Calculated properties

Q: What does DFT-PBEsol give for GeSi3C3Sn [Cm] (+2% uniaxial strain along [100])?
A: The mean atomic volume is 14.0 Å^3/atom.

Q: What does r2SCAN+rVV10 give for FePd2Pt [Pmmm]?
A: The density of electronic states g(E) within roughly 0.2 eV on either side of the Fermi level is 0.744 states/eV per atom, the average electron speed at the Fermi level is 3.883 10⁵ m/s, the spin polarisation in the vicinity of the Fermi level is -49.16 % and the maximum local spin moment is 3.399 Bohr magnetons.

Task: estimate the DFT (LDA) result for RbKS3 [Cmc21] (+1.5% uniaxial strain along [001]).
Answer: total energy per atom referenced to zero strain 0.408 meV/atom and uniaxial stress σ (positive in tension) 0.346 GPa

Q: What does DFT-r2SCAN give for TaNb2N3 [P-3m1] (at 5 GPa)?
A: The mean atomic volume is 10.6 Å^3/atom.

Q: What does DFT-PBE give for VTa₃O₁₀ [Pm, monoclinic]?
A: The hole eff. mass (directional harmonic avg.) is 3.147 m0.

Task: estimate the SevenNet-l3i5 (machine-learned potential) result for Ta₂HfMgO₈ [C2, monoclinic] (under uniaxial strain of -0.5% in the [001] direction).
Answer: mean atomic volume 11.3 Å^3/atom

In experiments on Si (phase not stated), the band gap is 1.12 eV (indirect, intrinsic).
Q: What does PW91 give for Si [Pm3̄m, cubic]?
A: The calculated band-gap energy is 0.00 eV.

Task: estimate the HSE06@PBE result for ZrSiC₂ [P6₃mc, hexagonal].
Answer: calculated direct band gap 1.308 eV

Measurements on Au (Fm-3m) find a C44 of 42 GPa (fcc, 298 K).
Task: estimate the DFT-PBEsol result for face-centered cubic Au.
Answer: elastic constant C44 35.40 GPa

Q: What does DFT-PBE give for NbNaO₃ [Amm2, orthorhombic] (under uniaxial strain of -1% in the [010] direction)?
A: The conduction-band effective mass is 0.49 m0.

Task: estimate the GW (G0W0@PBEsol) result for CuPt-ordered Ga₀.₅Al₀.₅As [R3m, rhombohedral].
Answer: calculated direct band gap 1.701 eV

Q: What does DFT-r2SCAN give for WZrGe₂Si₂ [Amm2, orthorhombic]?
A: The mean atomic volume is 15.6 Å^3/atom.

Task: estimate the AM05 result for CoRuNb [Imma, orthorhombic] (remark: doubtful: it includes the strain energy of another functional's geometry).
Answer: ΔHf -0.12 eV per atom

Q: What does DFT-PBEsol give for FeLi₂P₂S₆ [P312, trigonal] (+1.5% (0001) biaxial strain, out-of-plane dimension fixed)?
A: The average nearest-neighbor distance is 2.201 Å, the minimum distance from Li to its nearest neighbors is 2.621 Å and the longest Li bond length in the first coordination shell is 2.687 Å.

Task: estimate the DFT-PBE result for CrTiO₃ [R3̄, rhombohedral].
Answer: density of electronic states g(E) within roughly 0.2 eV on either side of the Fermi level 0.315 states/eV per atom, spin polarisation in the vicinity of the Fermi level -30.56 % and maximum local spin moment 2.273 Bohr magnetons

Task: estimate the DFT-PBEsol result for ordered AlP₀.₅As₀.₅ [R3m, rhombohedral] (ε_biax = +0.5% in the (0001) plane).
Answer: total energy per atom referenced to zero strain 0.544 meV/atom and ⟨σ∥⟩ (tension positive) 0.848 GPa

Task: estimate the PET-OMat-S (machine-learned potential) result for Cu₁₀HfCa [P6/mmm, hexagonal].
Answer: mean atomic volume 14.4 Å^3/atom

Q: What does MACE-MPA-0 (machine-learned potential) give for Al₂ScGaO₆ [R3, rhombohedral] (ε_biax = -0.8% in the (112̄0) plane)?
A: The mean atomic volume is 9.7 Å^3/atom.

Q: What does DFT-PBEsol give for ordered GaP₀.₂₅As₀.₂₅Sb₀.₅ [Cm, monoclinic] (ε_biax = +0.8% in the (001) plane)?
A: The mean atomic volume is 25.0 Å^3/atom.

Task: estimate the rev-vdW-DF2 result for W2SeTe3 [Imm2] (Imm2 order with 29% unlike pairs).
Answer: mean atomic volume 24.3 Å^3/atom

In experiments on AlRu2Nb (Fm-3m) at ambient pressure, the volume is 14.43 Å³/atom (diffraction).
Task: estimate the DFT-PBEsol result for Heusler AlRu₂Nb (under an applied pressure of 3 GPa).
Answer: mean atomic volume 14.2 Å^3/atom

As measured, unstrained TaLiO3 (R3c) has a static permittivity of 44 (single crystal, SAW substrate).
Q: What does DFT-PBE give for ferroelectric TaLiO₃ [R3c, rhombohedral] (ε_biax = +2.4% in the (0001) plane)?
A: The static dielectric constant ε0 is 54.2.

Task: estimate the DFT-PBEsol result for ordered Mg₀.₅Cd₀.₅SnO₃ [R3, rhombohedral].
Answer: conduction-band effective mass 0.22 m0

Q: What does DFT-PBEsol give for PbPdCo2O4 [P2/m] (+0.75% uniaxial strain along [010])?
A: The total energy per atom referenced to zero strain is 0.446 meV/atom and the uniaxial stress σ (positive in tension) is 1.963 GPa.

Task: estimate the DFT-r2SCAN result for AlGa₆N₇ [C2/m, monoclinic] (+1% (100) biaxial strain, out-of-plane dimension fixed) (remark: doubtful).
Answer: hole eff. mass (directional harmonic avg.) 0.732 m0

Task: estimate the DFT-PBEsol result for ordered ZnS₀.₅Se₀.₅ [P4̄m2, tetragonal] (ε_biax = -0.8% in the (001) plane).
Answer: lattice strain perpendicular to the (001) planes 0.948 %

Task: estimate the DFT-PBE result for a 2D sheet of ordered SnS₀.₅Se₀.₅ (in the unit cell of Ge₂SSe).
Answer: electron affinity (EA) 3.51 eV

Q: What does DFT-PBEsol give for NbHfPb₂O₆ [P4/mmm, tetragonal] (under uniaxial strain of +1% in the [001] direction)?
A: The density of states at the Fermi energy is 0.401 states/eV per atom, the total energy per atom referenced to zero strain is 1.025 meV/atom and the uniaxial stress σ (positive in tension) is 2.686 GPa.

Q: What does PBE0@PBE give for Al₃PAsSb [P3m1, trigonal]?
A: The calculated direct band gap is 1.960 eV.

Measurements on unstrained RhNb (Pmma) find a volume of 15.25 Å³/atom (diffraction).
Q: What does DFT-r2SCAN give for RhNb [Pmma, orthorhombic] (under uniaxial strain of -2% in the [010] direction)?
A: The mean atomic volume is 15.6 Å^3/atom.

Measurements on Si0.5Ge0.5 (alloy, amorphous) find an optical gap of 1.43 eV (film, hydrogenated a-Si,Ge:H, about 50 at.% Ge, magnetron sputtered, Tauc plot).
Q: What does GW (G0W0@PBE) give for wurtzite Si₀.₅Ge₀.₅?
A: The calculated band-gap energy is 0.77 eV.

Q: What does DFT-r2SCAN give for a sheet of WSe2?
A: The electron affinity (EA) is 3.68 eV.